Computed values

Formula	Space group	Case	Theory	Remark	Result	expt.
B1 CdO	-	Na incorporated on the Cd sublattice (Na_{Cd}), dopant: Na, 12.5%	HSE06	-	average DOS within approximately ±0.4 eV of the Fermi level 0.434 states/eV per atom	-
Ba3O9Ta2Ti	P-3m1	neutral Ta vacancy defect (Vac_{Ta}), 45 atoms per supercell	TASK	-	average DOS within approximately ±0.4 eV of the Fermi level 0.153 states/eV per atom	-
Cu4InMn	P63mc	-	optPBE-vdW	-	average DOS within approximately ±0.4 eV of the Fermi level 0.401 states/eV per atom; near-EF spin polarization -12.69 %; largest on-site spin moment 3.785 μ_B	ordered moment 4.5 μB (for Mn, at 22 K, by neutron diffraction)
CS2V2	P-3m1	-	HSE06+D3(BJ)	-	average DOS within approximately ±0.4 eV of the Fermi level 0.261 states/eV per atom	-
SrRh2Zn2	I4/mmm	neutral Zn-on-Rh antisite (4-fold site), 30-atom cell	GGA-PBEsol	-	average DOS within approximately ±0.4 eV of the Fermi level 0.525 states/eV per atom	-
Hf2TiCu4Si4	Immm	-	SOGGA11	-	average DOS within approximately ±0.4 eV of the Fermi level 0.444 states/eV per atom	-
BaCu3S3	R-3	-	optPBE-vdW	-	average DOS within approximately ±0.4 eV of the Fermi level 0.656 states/eV per atom	-
NbPtRu2	P4/mmm	Ta incorporated on the Nb sublattice (Ta_{Nb}), sublattice concentration 1/8	WC	-	average DOS within approximately ±0.4 eV of the Fermi level 0.791 states/eV per atom	-
Cu2Ge2U	I4/mmm	-	GGA-PBEsol	-	average DOS within approximately ±0.4 eV of the Fermi level 1.381 states/eV per atom; near-EF spin polarization 72.39 %; largest on-site spin moment 2.140 μ_B	ordered moment 1.6 μB (ThCr2Si2 type, for U)
Ga2AsSb	C2/m	-	vdW-DF2	-	average DOS within approximately ±0.4 eV of the Fermi level 0.463 states/eV per atom	-
NbPd12Sn3	P4/mmm	neutral Sn-on-Pd antisite defect (Sn_{Pd}) (site 2 of 5), 32 atoms per supercell	OFR2	-	average DOS within approximately ±0.4 eV of the Fermi level 0.483 states/eV per atom	-
BiIn10Sn4	I4/m	-	r2SCAN+SOC	-	average DOS within approximately ±0.4 eV of the Fermi level 0.405 states/eV per atom	-
Ge2Mn9Si	P-3m1	-	GGA-PBEsol	-	average DOS within approximately ±0.4 eV of the Fermi level 1.156 states/eV per atom; near-EF spin polarization 50.89 %; Voigt–Reuss–Hill shear modulus 73.84 GPa; isotropic Young's modulus in the Voigt–Reuss–Hill (VRH) scheme 199.7 GPa; largest on-site spin moment 1.655 μ_B; Mn3Ge–Mn3Si mixing energy (Pm-3m endmembers as reference) 1.948 meV atom⁻¹	-
AsO4Ru	I41md	H incorporated on the O sublattice (H_{O}) (next to 2 As and 1 Ru), sublattice concentration 1/16	GGA-PBEsol	-	average DOS within approximately ±0.4 eV of the Fermi level 0.400 states/eV per atom	-
Ba6PtAu2Zn	R3	-	HSE06	-	average DOS within approximately ±0.4 eV of the Fermi level 0.654 states/eV per atom	-
AlNb3Ru4	P4/mmm	neutral Nb-on-Al antisite defect (Nb_{Al}), 32 atoms per supercell	r²SCAN	-	average DOS within approximately ±0.4 eV of the Fermi level 0.735 states/eV per atom	-
Ba3Ca8Sr3	P-1	neutral Ca vacancy defect (Vac_{Ca}) (next to 4 Ba, 6 Ca and 2 Sr), 28 atoms per supercell	r2SCAN+rVV10	-	average DOS within approximately ±0.4 eV of the Fermi level 1.273 states/eV per atom	-
PS3Se4Y8	R-3m	neutral C at an interstitial site (C_{i}), 32 atoms per supercell	HSEsol	-	average DOS within approximately ±0.4 eV of the Fermi level 0.303 states/eV per atom	-
Ca2Cu4GaSi3	P-4m2	neutral Cu vacancy defect (Vac_{Cu}) (site 3 of 3), 30 atoms per supercell	r²SCAN	-	average DOS within approximately ±0.4 eV of the Fermi level 0.372 states/eV per atom	-
Fe4P4Ti3	Immm	vanadium incorporated on the Ti sublattice (6-fold site), sublattice concentration 1/9	GGA-PBEsol	-	average DOS within approximately ±0.4 eV of the Fermi level 0.740 states/eV per atom	-
Sc5As4Se	C2/m	Sb substituting for As (site 2 of 2), 1 in 12	HSE06	-	average DOS within approximately ±0.4 eV of the Fermi level 0.182 states/eV per atom	-
MnN2Ni	I-42d	Cu incorporated on the Ni sublattice (Cu_{Ni}), sublattice concentration 1/8	TM	-	average DOS within approximately ±0.4 eV of the Fermi level 0.699 states/eV per atom	-
hexagonal B2Nb	-	La incorporated on the Nb sublattice (La_{Nb}), sublattice concentration 1/8	vdW-DF3-opt1	-	average DOS within approximately ±0.4 eV of the Fermi level 0.355 states/eV per atom	-
fluorite-type PtSn2	-	Ti incorporated on the Sn sublattice (Ti_{Sn}), sublattice concentration 1/16	WC	-	average DOS within approximately ±0.4 eV of the Fermi level 0.393 states/eV per atom	-
CuPt4Se8	R-3m	-	HSE03	-	average DOS within approximately ±0.4 eV of the Fermi level 0.185 states/eV per atom	-
CrRu2Sn	R-3m	Cd incorporated on the Sn sublattice (Cd_{Sn}), sublattice concentration 1/8	r²SCAN	-	average DOS within approximately ±0.4 eV of the Fermi level 0.575 states/eV per atom; net spin magnetic moment per cell 0.000 μ_B; largest on-site spin moment 2.626 μ_B	-
HfMg2Pd9	P4/mmm	neutral Pd vacancy defect (Vac_{Pd}) (site 2 of 4), 48 atoms per supercell	r²SCAN	-	average DOS within approximately ±0.4 eV of the Fermi level 0.711 states/eV per atom	-
A15 AuV3	Pm-3n	Zn incorporated on the Au sublattice (Zn_{Au}), sublattice concentration 1/8	HISS	-	average DOS within approximately ±0.4 eV of the Fermi level 0.550 states/eV per atom	-
Ge4Ir	P3121	Ag incorporated on the Ge sublattice (Ag_{Ge}) (site 1 of 3), sublattice concentration 1/24	r2SCAN+rVV10	-	average DOS within approximately ±0.4 eV of the Fermi level 0.250 states/eV per atom	-
Ir3Ga2Al	P4/mmm	Sn substituting for Ga, 1 in 8	r2SCAN+SOC	doubtful: the average over energy may be far from the value at the Fermi level itself, and can even change the other way	average DOS within approximately ±0.4 eV of the Fermi level 0.260 states/eV per atom	-
IrSiTa	Pnma	Pb incorporated on the Ta sublattice (Pb_{Ta}), sublattice concentration 1/8	r2SCAN+rVV10	-	average DOS within approximately ±0.4 eV of the Fermi level 0.348 states/eV per atom	-
Al4Ni3Rh	P4/mmm	Pd incorporated on the Rh sublattice (Pd_{Rh}), sublattice concentration 1/4	HSE06	-	average DOS within approximately ±0.4 eV of the Fermi level 0.303 states/eV per atom	-